trigonal ordered Sn₀.₁₂₅Si₀.₈₇₅ (space group P3m1) | LDA | volume: 21.3 Å³/atom
monoclinic SnTiZrS₆ (space group Cm) | optB88-vdW | volume: 22.2 Å³/atom
tetragonal HgKRbO₂ (space group I4mm) | PBEsol | volume: 22.7 Å³/atom
rhombohedral Bi₂CuRuO₆ (space group R3), under 6 GPa | HSE06 (remark: not the ground state; doubtful) | volume: 12.3 Å³/atom
tetragonal Zn₄LaMg₂ (space group I4/mmm) | PET-OMAD-S (machine-learned potential) | volume: 18.9 Å³/atom
trigonal PbGe₈Si₃ (space group P3m1), under 4 GPa | PBEsol | volume: 22.1 Å³/atom
Hf2GeN4 (space group I-42d) | BEEF-vdW | volume: 13.0 Å³/atom
tetragonal NiRh₂ZnC (space group P4/mmm) | MACE-MPA-0 (machine-learned potential) | volume: 12.1 Å³/atom
tetragonal NiPtCaSi₂ (space group I4̄m2) | PBEsol | volume: 16.0 Å³/atom
cubic AlWBa₂O₆ (space group Fm3̄m) | LAK | volume: 12.8 Å³/atom
CaTl2I4 (space group C2/m) | PBEsol | volume: 40.2 Å³/atom
orthorhombic Ru₄Sr₂Si₃Ge (space group Amm2), under 10 GPa | LDA | volume: 16.3 Å³/atom
orthorhombic Ge₂N₂O (space group Cmc2₁), uniaxial strain ε = +1% along [010] | BEEF-vdW | volume: 14.3 Å³/atom; vs measured: unstrained Ge2N2O (Cmc21): volume 13.68 Å³/atom (diffraction)
orthorhombic In₂Ga₂P₃Bi (space group Cmm2) | PBEsol | volume: 25.3 Å³/atom
Y2Na2S2TeSe (space group Amm2) | r2SCAN-L | volume: 24.8 Å³/atom
tetragonal Cu₄Pd (space group I4/m) | MS-B86bl | volume: 12.2 Å³/atom; vs measured: Cu4Pd (P42/m): volume 12.44 Å³/atom (diffraction)